{"compound": "Mo2WZrO8", "space_group": "Cmc21, #36", "method": "HSE", "theoretical direct gap Eg^dir [eV]": 2.07, "theoretical Eg^SOC [eV]": 2.04, "density ρ [g/cm³]": 6.80, "energy above the lowest-energy combination of other phases [meV/atom]": 84}
{"compound": "NaGeNbO5", "space_group": "Cc, #9", "method": "r2SCAN+rVV10", "volume per atom [Å³ per atom]": 12.7, "observed": "NaGeNbO5 (P21/c): volume = 12.87 Å³/atom (diffraction)"}
{"compound": "YSr2O3", "space_group": "Immm, #71", "method": "r2SCAN+rVV10", "volume per atom [Å³ per atom]": 15.6}
{"compound": "Zr2BN", "space_group": "Cmcm, #63", "method": "r²SCAN", "net magnetic moment μ [Bohr magnetons per atom]": 0.00}
{"compound": "Ti2HfB6", "space_group": "P6/mmm, #191", "method": "r²SCAN", "density ρ [g/cm³]": 6.97, "energy above the lowest-energy combination of other phases [meV/atom]": 11, "cohesive energy Ec [eV atom⁻¹]": 6.96, "Fermi-level density of states [per eV per atom]": 0.12}
{"compound": "infinite-layer CuSrO2", "space_group": "P4/mmm, #123", "method": "r2SCAN+U", "maximum local magnetic moment [Bohr magnetons]": 0.54, "μ_0M_s [T]": 0.00}
{"compound": "Bi6UO12", "space_group": "R-3", "method": "HSE", "theoretical direct gap Eg^dir [eV]": 3.33}
{"compound": "Fe2MnO5", "space_group": "Cc, #9", "method": "r2SCAN+U", "theoretical energy band gap [eV]": 1.82}